We ran r2SCAN on Sn4Ge2S3Te3 (P2/m) (at 3 GPa) and found that its average volume per atom is 26 Å^3/atom.

We ran PBEsol on Hf12STe3 (P1, triclinic) (ε_biax = +1.2% in the (001) plane) and found that its average volume per atom is 21 Å^3/atom.

We ran r2SCAN on Pt8Cu3AgGa4 (Immm) (at 2.5 GPa) and found that its average volume per atom is 14 Å^3/atom.

We ran MACE-MPA-0 (machine-learned potential) on Nb11Ta (Immm, orthorhombic) and found that its average volume per atom is 18 Å^3/atom.

As measured, OZn (P63mc) has a volume of 11.80 Å³/atom (diffraction). We ran rMS-RPBEl on OZn (P3m1, trigonal) and found that its average volume per atom is 12 Å^3/atom.

When AsCW3 (Cmcm, orthorhombic) is calculated with PBEsol, the average volume per atom is 14 Å^3/atom.

When Cu2Ta (Cmcm, orthorhombic) is calculated with PBEsol, the average volume per atom is 14 Å^3/atom.

When Li2SeTa2Te3 (P3m1, trigonal) is calculated with MACE-MPA-0 (machine-learned potential), the average volume per atom is 21 Å^3/atom.